Computed values

compound; symmetry; case; functional; remark; calculated energy gap [eV]; measured
Pt₂S₂Se₄V; P3m1; spins ferromagnetic; HSE06+D3(BJ); -; 0.00; -
wurtzite-stannite Cu2ZnGeS4; Pmn21; +1.6% uniaxial strain along [010]; hybrid DFT (HSE06); -; 1.83; unstrained Cu2ZnGeS4 (Pmn21): band gap 2.02 eV (300 K, polarized absorption)
CNVZr; R3m; +1% uniaxial strain along [0001]; DFT (r2SCAN); -; 0.00; -
Hf₃Mn₄Nb; Pmmm; on the lattice of Ti3NbMn4; DFT (r2SCAN); -; 0.00; -
Se; C222₁; -; QSGW; -; 1.85; Se (P3121): band gap 1.8 eV (298 K)
BaCo2Cl6; P-31m; -; WC; -; 0.00; -
Mo₂S₈Sn; C2/m; -; r2SCAN+rVV10; -; 0.00; -
Pt; R-3m; -1% biaxial strain in the (0001) plane; hybrid DFT (HSE06); -; 0.00; unstrained Pt (Fm-3m): band gap 0 eV (a metal, no gap)
S₃Sc₄; Cmmm; -4.5% biaxial strain in the (001) plane, other dimensions held; DFT (PBEsol); -; 0.00; -
C₂FeSc; Amm2; -; DFT (LDA); -; 0.00; -
C₄Nb₂SiTa; P3m1; P3m1 order with 10% unlike pairs; hybrid DFT (HSE06); -; 0.00; -
Br₆Cs₂HgPd; I4/mmm; -2% uniaxial strain along [100]; hybrid DFT (HSE06); -; 2.51; -
epsilon-FeSi; -; -; hybrid DFT (HSE06); -; 1.47; band gap 0.05 eV (B20, at low temperature, approximate)
AgCs₂F₆Rb; Fm-3m; -; DFT (PBEsol); doubtful: a missing or small moment may come from starting with too little spin, or none; 0.00; -
Ba₂GaTe₄; P2₁/m; -; DFT (PBEsol); -; 0.00; -
Ag₇Au₃; C2/m; -; WC; -; 0.00; -